DFT results

Compound & Symmetry & Case & Method & Remark & Result & measured \\
\hline
monoclinic CuGaSSe & Cc, #9 & biaxially strained by +1.5% in the (001) plane & PBE & - & a-axis length 7.924 Å; lattice parameter b 7.926 Å; length of lattice vector c 6.653 Å; density ρ 4.809 g/cm^3; average nearest-neighbor distance 2.353 Å; shortest S nearest-neighbour distance 2.303 Å & - \\
SnWO5 & Pmn21 & - & r2SCAN & - & a-axis length 3.802 Å; lattice parameter b 3.871 Å; length of lattice vector c 13.38 Å; density ρ 6.455 g/cm^3; average nearest-neighbor distance 1.882 Å; shortest Sn nearest-neighbour distance 1.934 Å & - \\
trigonal TaPtSe₂Te₂ & P3m1, #156 & - & rev-vdW-DF2 & - & a-axis length 3.744 Å; length of lattice vector c 12.29 Å; density ρ 8.781 g/cm^3; average nearest-neighbor distance 2.641 Å & - \\
trigonal Hf₄ZrNbN₆ & P3m1, #156 & - & r2SCAN & - & a-axis length 3.184 Å; length of lattice vector c 15.67 Å; density ρ 11.85 g/cm^3; average nearest-neighbor distance 2.236 Å; shortest Nb nearest-neighbour distance 2.267 Å; distance from niobium to the furthest atom in its first coordination sphere 2.268 Å & - \\
rhombohedral SnSi₆C₇ & R3m, #160 & biaxially strained by +3% in the (0001) plane & r2SCAN & - & a-axis length 3.243 Å; length of lattice vector c 53.98 Å; density ρ 3.762 g/cm^3; average nearest-neighbor distance 1.901 Å; shortest C nearest-neighbour distance 1.845 Å; distance from carbon to the furthest atom in its first coordination sphere 2.071 Å & - \\
rhombohedral HgZnSSe & R3m, #160 & biaxially strained by -1% in the (0001) plane & PBEsol & - & a-axis length 4.006 Å; length of lattice vector c 81.05 Å; density ρ 6.668 g/cm^3; average nearest-neighbor distance 2.425 Å; shortest Zn nearest-neighbour distance 2.301 Å; distance from zinc to the furthest atom in its first coordination sphere 2.449 Å & - \\
rhombohedral Fe₃Co₃S₈ & R3̄m, #166 & biaxially strained by -1.5% in the (0001) plane & PBE & - & a-axis length 6.414 Å; length of lattice vector c 16.88 Å; density ρ 4.977 g/cm^3; average nearest-neighbor distance 2.153 Å; shortest S nearest-neighbour distance 2.105 Å; distance from sulfur to the furthest atom in its first coordination sphere 2.289 Å & - \\
rhombohedral Ga₂AsBr & R3m, #160 & biaxially strained by -0.5% in the (0001) plane & rev-vdW-DF2 & - & a-axis length 4.024 Å; length of lattice vector c 24.02 Å; density ρ 4.350 g/cm^3; average nearest-neighbor distance 2.559 Å; shortest Br nearest-neighbour distance 2.757 Å; distance from bromine to the furthest atom in its first coordination sphere 2.757 Å & - \\
211 MAX phase V₂AlC & - & 3 GPa & PBE & - & a-axis length 2.896 Å; length of lattice vector c 13.08 Å; density ρ 4.925 g/cm^3; average nearest-neighbor distance 2.192 Å; mean distance d_avg of the 3 nearest atoms from the V site 2.017 Å & V2AlC (MAX phase, P63/mmc) at ambient pressure: a = 2.91, c = 13.19 Å; V2AlC (P63/mmc) at ambient pressure: density 4.87 g/cm³ (theoretical density from lattice parameters) \\
hcp Ni & P6₃/mmc, #194 & biaxially strained by -1.6% in the (112̄0) plane & PBEsol & - & a-axis length 2.427 Å; length of lattice vector c 3.950 Å; density ρ 9.522 g/cm^3; average nearest-neighbor distance 2.425 Å; shortest Ni nearest-neighbour distance 2.425 Å; distance from nickel to the furthest atom in its first coordination sphere 2.486 Å & unstrained Ni (Fm-3m): density 8.902 g/cm³ (99.95% pure); unstrained Ni (α, hcp, P63/mmc): a = 2.49 Å \\
monoclinic LiAuI₄ & P2₁/c, #14 & biaxially strained by +1% in the (001) plane & PBE+D3(BJ) & - & a-axis length 7.127 Å; lattice parameter b 4.305 Å; length of lattice vector c 14.22 Å; density ρ 6.100 g/cm^3; average nearest-neighbor distance 2.720 Å; shortest Au nearest-neighbour distance 2.666 Å & LiAuI4 (P21/c): a = 7.1, b = 4.339 Å (diffraction, on the paper's own axes) \\
orthorhombic CuGaPCl & I2₁2₁2₁, #24 & biaxially strained by +1% in the (100) plane & PBEsol & - & a-axis length 5.461 Å; lattice parameter b 5.681 Å; length of lattice vector c 10.46 Å; density ρ 4.086 g/cm^3; average nearest-neighbor distance 2.295 Å; shortest Cu nearest-neighbour distance 2.202 Å & - \\
wurtzite InAs & P6₃mc, #186 & - & PBEsol & - & a-axis length 4.295 Å; length of lattice vector c 7.057 Å; density ρ 5.589 g/cm^3; average nearest-neighbor distance 2.634 Å; minimum nearest-neighbour distance for In 2.634 Å & a = 4.274 Å (wurtzite); InAs (phase not stated): density 5.67 g/cm³ (single crystal, 4 K) \\
trigonal In₂AlAsSb₂ & P3m1, #156 & - & r2SCAN & - & a-axis length 4.443 Å; length of lattice vector c 10.89 Å; density ρ 5.127 g/cm^3; average nearest-neighbor distance 2.668 Å; shortest Al nearest-neighbour distance 2.668 Å; distance from aluminum to the furthest atom in its first coordination sphere 2.702 Å & - \\
cubic K₂GaBO₄ & F4̄3m, #216 & 2.5 GPa & r2SCAN & - & a-axis length 7.498 Å; density ρ 3.509 g/cm^3; average nearest-neighbor distance 1.915 Å; shortest O nearest-neighbour distance 1.462 Å; distance from oxygen to the furthest atom in its first coordination sphere 1.462 Å; volume strain ε_V -1.930 % & - \\
H4MnO2Br2 & C2/m & +3% uniaxial strain along [010] & r2SCAN & not the ground state & a-axis length 7.699 Å; lattice parameter b 9.146 Å; length of lattice vector c 3.874 Å; density ρ 3.105 g/cm^3; average nearest-neighbor distance 1.419 Å; shortest O nearest-neighbour distance 0.976 Å & unstrained H4MnO2Br2 (C2/m): density 3.102 g/cm³ (single crystal, 298 K, X-ray density, X-ray Weissenberg) \\
rhombohedral ordered Ge₀.₅Si₂.₅N₄ & R3̄m, #166 & 1.5 GPa & PBE & - & a-axis length 5.551 Å; length of lattice vector c 13.66 Å; density ρ 4.441 g/cm^3; average nearest-neighbor distance 1.824 Å; shortest N nearest-neighbour distance 1.784 Å; distance from nitrogen to the furthest atom in its first coordination sphere 1.962 Å & - \\
orthorhombic ordered Hf₀.₇₅Ti₀.₂₅O₂ & Immm, #71 & +3% uniaxial deformation along [100] & PBEsol & - & a-axis length 6.465 Å; lattice parameter b 6.653 Å; length of lattice vector c 6.674 Å; density ρ 8.230 g/cm^3; average nearest-neighbor distance 2.017 Å; shortest Ti nearest-neighbour distance 1.994 Å & - \\
monoclinic InNbO₂Te₂ & P2₁, #4 & - & PBEsol & - & a-axis length 6.413 Å; lattice parameter b 6.086 Å; length of lattice vector c 6.425 Å; density ρ 6.663 g/cm^3; average nearest-neighbor distance 2.269 Å; conventional unit cell angle β 100.4 ° & - \\
β-FeB & - & biaxially strained by -1.6% in the (001) plane & PBEsol & - & a-axis length 5.271 Å; lattice parameter b 2.892 Å; length of lattice vector c 4.024 Å; density ρ 7.219 g/cm^3; average nearest-neighbor distance 1.937 Å; shortest B nearest-neighbour distance 1.778 Å & FeB (Pnma): a = 5.493 Å (polycrystal, XRD, on the paper's own axes); unstrained FeB (orthorhombic, Pnma): density 6.7 g/cm³ \\
cubic Ba₃GeSe₄ & Pm3̄m, #221 & - & PBEsol & - & a-axis length 6.388 Å; density ρ 5.099 g/cm^3; average nearest-neighbor distance 3.194 Å & - \\
rhombohedral PdNi₅ & R32, #155 & ferromagnetic order & PBE & - & a-axis length 4.412 Å; length of lattice vector c 12.54 Å; density ρ 9.421 g/cm^3; average nearest-neighbor distance 2.519 Å & - \\
SnSi2 & I4/mmm & - & PBEsol & - & a-axis length 3.313 Å; length of lattice vector c 10.24 Å; density ρ 5.168 g/cm^3; average nearest-neighbor distance 2.685 Å & - \\
HfZr3O8 & C2/m & -4.5% uniaxial strain along [010] & PBEsol & - & a-axis length 9.834 Å; lattice parameter b 6.173 Å; length of lattice vector c 4.917 Å; density ρ 6.455 g/cm^3; average nearest-neighbor distance 2.061 Å; shortest O nearest-neighbour distance 2.051 Å & - \\
monoclinic ordered PtGe₀.₁₂₅Si₀.₈₇₅ & Pm, #6 & -2% uniaxial deformation along [001] & PBEsol & - & a-axis length 5.967 Å; lattice parameter b 3.645 Å; length of lattice vector c 11.00 Å; density ρ 12.70 g/cm^3; average nearest-neighbor distance 2.416 Å; shortest Ge nearest-neighbour distance 2.490 Å & - \\
anti-Ruddlesden-Popper Ba₄Sb₂O & I4/mmm, #139 & -3% uniaxial deformation along [110] & r2SCAN & - & a-axis length 5.217 Å; length of lattice vector c 18.51 Å; density ρ 5.336 g/cm^3; average nearest-neighbor distance 3.033 Å; shortest O nearest-neighbour distance 2.608 Å; distance from oxygen to the furthest atom in its first coordination sphere 2.608 Å & unstrained Ba4Sb2O (I4/mmm): a = 5.116, c = 17.946 Å (diffraction) \\
trigonal Ti₂CuAl & P3m1, #156 & - & PBE & - & a-axis length 2.870 Å; length of lattice vector c 8.780 Å; density ρ 4.937 g/cm^3; average nearest-neighbor distance 2.688 Å & - \\
ordered W₀.₅Mo₀.₅S₂ & - & sheet & PBEsol & - & a-axis length 3.144 Å; lattice parameter b 5.445 Å; average nearest-neighbor distance 2.394 Å; separation of the outermost nuclei along the surface normal 3.127 Å; shortest Mo nearest-neighbour distance 2.394 Å; distance from molybdenum to the furthest atom in its first coordination sphere 2.399 Å & - \\
V2WNb2C5 & R-3m & - & PBEsol & - & a-axis length 3.050 Å; length of lattice vector c 37.13 Å; density ρ 8.850 g/cm^3; average nearest-neighbor distance 2.137 Å & - \\
SnSi4Ge5 & Cm & +2.4% uniaxial strain along [001] & PBEsol & - & a-axis length 13.29 Å; lattice parameter b 3.990 Å; length of lattice vector c 10.04 Å; density ρ 4.286 g/cm^3; average nearest-neighbor distance 2.433 Å; shortest Ge nearest-neighbour distance 2.399 Å & - \\
monoclinic HfZrTi₂Ge₂Si₆ & C2, #5 & - & r2SCAN & - & a-axis length 8.792 Å; lattice parameter b 8.561 Å; length of lattice vector c 4.984 Å; density ρ 6.013 g/cm^3; average nearest-neighbor distance 2.606 Å; conventional unit cell angle β 90.12 ° & - \\
tetragonal ordered Cd₀.₅Zn₀.₅Te & P4̄m2, #115 & - & PBEsol & - & a-axis length 4.423 Å; length of lattice vector c 6.320 Å; density ρ 5.815 g/cm^3; average nearest-neighbor distance 2.683 Å & - \\